PET-MAD-S 1.6 (machine-learned potential) gives BaSrCdMoO6 in F-43m a minimum optical phonon frequency ω_min at the Γ point (imaginary modes negative) of -150.5 cm-1. r2SCAN+rVV10 predicts that Pd2AuIn3 in P-3m1, No. 164 has an enthalpy of formation of -0.4 eV per atom. PET-OMat-S (machine-learned potential) gives Y2Mn2IrRuGe4 in C222, No. 21 a bulk modulus B_0 of 123 GPa. In experiments on In0.6Al0.4P (alloy, P63mc), the band gap is 2.23 eV (nanostructure, 300 K, photoluminescence). HSE predicts that ordered In0.6Al0.4P in I-4m2, No. 119 (+2% biaxial strain in the (001) plane) has a calculated energy band gap of 2.0 eV. PET-OMAD-S (machine-learned potential) gives MgSnTe2 in R-3m, No. 166 (remark: without LO-TO splitting) an ω_max(Γ) of 242 cm-1. PET-MAD-S 1.6 (machine-learned potential) gives HfAlC2 in P4/mmm, No. 123 a minimum optical phonon frequency ω_min at the Γ point (imaginary modes negative) of 232.6 cm-1. HSE gives La4SnSeS2 in I-4m2 a bulk modulus B_0 of 69 GPa. r²SCAN gives KZn2BO3Cl2 in R32, No. 155 (+1.5% biaxial strain in the (0001) plane) a minimum optical phonon frequency ω_min at the Γ point (imaginary modes negative) of 45.49 cm-1. DD-RSH-CAM gives CdZn2Te3 in Cc, No. 9 (-1.5% biaxial strain in the (001) plane) a calculated energy band gap of 2.3 eV. Experiment gives CdTe (F-43m) a volume of 34.01 Å³/atom (diffraction). PET-MAD-S 1.6 (machine-learned potential) gives cinnabar CdTe a mean atomic volume of 31 Å3/atom. HSE gives Y3NiAl5 in P-62m, No. 189 a minimum optical phonon frequency ω_min at the Γ point (imaginary modes negative) of 122.0 cm-1. PET-OMat-S (machine-learned potential) predicts that In4AsPSb2 in Cm, No. 8 (+3.6% shear strain between [010] and [100]) has a strain energy per atom of 2.385 meV atom⁻¹ and a shear stress of 0.648 GPa. HSE gives ZrAuZn in P6_3/mmc, No. 194 a DOS within ~0.2 eV of E_F of 0.442 states/eV per atom. As measured, InGaO3 (β-Ga2O3 type, C2/m) has a band gap of 3.3 eV (approximate). mTASK gives InGaO3 in Pcca a calculated E_g^dir of 3.046 eV. HSE predicts that Zr3ScSb2 in P-4m2 has a mean atomic volume of 22 Å3/atom. r²SCAN predicts that CaBi2SnO6 in R3 (+0.5% uniaxial strain along [11-20]) has a mean atomic volume of 15 Å3/atom. SG4 predicts that MgZr2Ga in P4/mmm, No. 123 (remark: doubtful) has a mean Fermi speed of 3.390 10⁵ m/s. HSE gives AlBNAs in R3m, No. 160 (-3% biaxial strain in the (11-20) plane, other dimensions held) a calculated energy band gap of 0.8 eV. rVV10 predicts that POFCl2 in P2_1/c, No. 14 (at 2 GPa) has a minimum optical phonon frequency ω_min at the Γ point (imaginary modes negative) of 33.16 cm-1. PET-OMat-S+D3(BJ) (machine-learned potential) gives rock-salt ZnO (-0.75% uniaxial strain along [001]) a strain energy per atom of 0.241 meV atom⁻¹ and an applied uniaxial stress (σ > 0 for tension) of -0.998 GPa. PET-OMat-S (machine-learned potential) predicts that Nb8Ag in I4/mmm, No. 139 (remark: without LO-TO splitting) has an ω_max(Γ) of 210 cm-1. DFT-LDA gives NdHI2 in P6_3/mmc, No. 194 (+2.25% shear strain between [11-20] and [0001]) a net magnetization of 0.8 μB per atom. rVV10 gives InGa3Te2Se2 in R3m, No. 160 (-1% biaxial strain in the (0001) plane) a strain energy per atom of 1.445 meV atom⁻¹ and a mean in-plane normal stress in the tension-positive convention of -0.792 GPa. SevenNet-0 (machine-learned potential) gives Sr2MnO3 in Immm, No. 71 a bulk modulus B_0 of 76 GPa. GGA-PBEsol predicts that CaFeO4 in I-4, No. 82 (on the lattice of CaRuO4) (remark: without LO-TO splitting) has an ω_max(Γ) of 832 cm-1. HSE gives Lu4S3O4 in Amm2, No. 38 (on the lattice of Y4S3O4) a calculated E_g^dir of 2.898 eV. SevenNet-0 (machine-learned potential) predicts that NaMgAsO4 in I-4, No. 82 has a shear modulus (VRH average) of 17.85 GPa, a modulus of elasticity (Hill average) of 46.86 GPa, an elastic stiffness coefficient c11 of 68.17 GPa, an elastic stiffness coefficient c12 of 27.18 GPa, an elastic stiffness coefficient c13 of 33.66 GPa and an elastic stiffness coefficient c33 of 51.87 GPa. r²SCAN predicts that TaNbRu3Co3 in P4mm, No. 99 has a ρ_ph(300 K) in the ab plane of 23.31 μΩ cm, a phonon-induced electrical resistivity in the c direction at room temperature of 32.65 μΩ cm, an e-ph coupling constant of 0.588 and an electronic MFP λ_e (T = 300 K) of 4.477 nm. GGA-PBEsol gives MgScNO in Pmma, No. 51 a total (electronic + ionic) dielectric constant of 15. r²SCAN predicts that B8As7P in P3m1 has an enthalpy of formation of -0.1 eV per atom. MS-B86bl predicts that ScZrRuCo in F-43m (remark: doubtful: a missing or small moment may come from starting with too little spin, or none) has an enthalpy of formation of -0.5 eV per atom. GGA-PBEsol gives Ca2Pd2Zn in Immm, No. 71 a DOS within ~0.2 eV of E_F of 0.390 states/eV per atom, a shear modulus (VRH average) of 29.60 GPa, a modulus of elasticity (Hill average) of 77.91 GPa, an unscreened plasma energy averaged over polarisation directions of 5.101 eV, a bulk resistivity × MFP, directional mean of 13.66 10⁻¹⁶ Ω m² and a Hill-averaged Poisson ratio of 0.316.